Calculated properties

BiCaO2Cl (Cmcm, No. 63); DFT-HSE06; computed smallest direct gap 4.88 eV
La3Pb (Pm-3m); DFT-PBE; net spin moment 0.00 μB per atom
Ba4Zn2SiSb3 (Cm); DFT-r2SCAN; volume per atom 35.0 Å³/atom
half-Heusler FeNbSb; r²SCAN+rVV10; net spin moment 0.00 μB per atom
LiCl·H2O (Pmma, No. 51); DFT-r2SCAN; volume per atom 11.2 Å³/atom; vs measured: LiH2ClO (Cmcm): volume 11.26 Å³/atom (173 K, diffraction)
400 °C-grown Si_(1−x)Ge_x:Ga (x = 10%, Ga concentration 10^20 cm⁻³); our DFT code (r²SCAN); log10 of the hole concentration in cm⁻³ 20.00; acceptor binding energy 0.0367 eV; chemical potential excess over saturation 0.320 eV
ZrScTe4 (P2/m, No. 10); DFT-PBE; E_form -0.92 eV atom⁻¹
SnSr2F6 (P4/nmm, No. 129); PET-MAD corrected by r²SCAN+rVV10, by classical dynamics; base-10 logarithm of the fluorine tracer diffusion coefficient (or its upper limit) in the pristine crystal at 800 K from molecular dynamics using a DFT-corrected interatomic potential -5.35 cm²/s; log₁₀ σ_F (ionic, 800 K, perfect crystal, value or upper limit) -0.06 log₁₀ of S/cm
GaHf2 (I4/mcm, No. 140); r²SCAN+rVV10; calculated density 12.19 g/cm^3; decomposition energy (negative if stable) -12 meV/atom; atomization energy per atom 5.95 eV atom⁻¹; density of states at the Fermi level 0.81 per eV per atom
GaSb, doped with 10^20.37 cm⁻³ Zn, grown at 700 °C with anion share 0.8 and 10^−1 bar of hydrogen, annealed at 400 °C; our DFT code (r²SCAN) (remark: in holes, at the solubility limit); log₁₀ of the upper limit on doping in cm⁻³ 20.81
AuIn2 (C1) for In richness = 0.15; PBE surface energies in the Wulff construction; {100} facet fraction 0.000 %; share of the leading facets 41.5 %
Al3InAs4 on Ge7Sn at −0.8% strain, cation first; our DFT code (r²SCAN) (remark: positive if it keeps its carrier in the second material); valence-band offset ΔE_v 1.26 eV
Al2Ac (P6/mmm, No. 191); DFT-r2SCAN; E_form -0.47 eV atom⁻¹
TaLaO2F4 (P2_1/m, No. 11); r²SCAN+rVV10; calculated density 6.44 g/cm^3; decomposition energy (negative if stable) 54 meV/atom; atomization energy per atom 6.59 eV atom⁻¹
NiSi2 (Pnnm), (011) surface, no spin; DFT-r2SCAN; surface energy σ 1.22 J/m²
HfO2:Ti with a 3-fold V_O beside the dopant (Δμ(O) = −1.6 eV); DFT-HSE06 (remark: Fermi level 2 eV below the conduction edge); energy cost of forming the defect 4.05 eV
In5Y4Ba (P4/mmm, No. 123), (001) surface; DFT-PBE; surface energy σ 0.58 J/m²
BeInF3 (Pnma), (010) surface; r²SCAN+rVV10; surface energy σ 0.28 J/m²
Sn3Sb2Se6 (Pnma, No. 62); DFT-HSE06; computed E_gap 0.97 eV
VPS (Immm, No. 71), (103) surface; DFT-PBE; surface energy σ 0.50 J/m²
NbKB2O6 (Cc, No. 9); DFT-HSE06; computed E_gap 4.98 eV
AlPO4 cancrinite framework at a temperature of 350 K and a pressure of 5 bar, 10% SF6/N2 mixture, pressure swing down to 0.02 bar; VASP (PBE-D3); fraction desorbed 23.5 %
HfSnS4 (P-3m1); r²SCAN+rVV10; net spin moment 0.00 μB per atom
Pt/Re/Rh(111) at −1% strain, 150 °C; our DFT code (PBE); d-band center ε_d -3.20 eV; lowest ΔE for place exchange with the second layer 0.29 eV; E_ad of CO -1.44 eV; M-CO stretch of top-site CO 503 1/cm; vibrational frequency of the C–O stretch of CO on the atop site 2068 1/cm
Hf2Te (P4/nmm, No. 129), (001) surface; DFT-r2SCAN; work function 3.89 eV
MgLi2OF2 (I4/mmm, No. 139); DD-r²SCANH; offset of the lowest direct gap above the band gap computed with DD-r²SCANH 0.00 eV
MoLi2N2 (P6_3/mmc, No. 194); DFT-r2SCAN; volume per atom 8.7 Å³/atom
Si: silicon with 1 C, 2 O and 1 H added, and 1 Si removed, structure 3b3952; DFT-r2SCAN; E_rel (start = 0) -1.97 eV
Sr2ZrO4 (Cmce), (100) surface; r²SCAN+rVV10; surface energy σ 1.21 J/m²
structure 590512 of the −2 charged defect created in AlN by removal of 2 Al and incorporation of 1 O and 2 Si; our DFT code (PBEsol); E_rel (start = 0) -1.10 eV
OsFe3Ti2Si2 (R3m, No. 160), (01-12) surface, NM calculation; DFT-r2SCAN (remark: may be polar); surface energy σ 3.29 J/m²
SiC (Pnnm); DFT-r2SCAN; net spin moment 0.00 μB per atom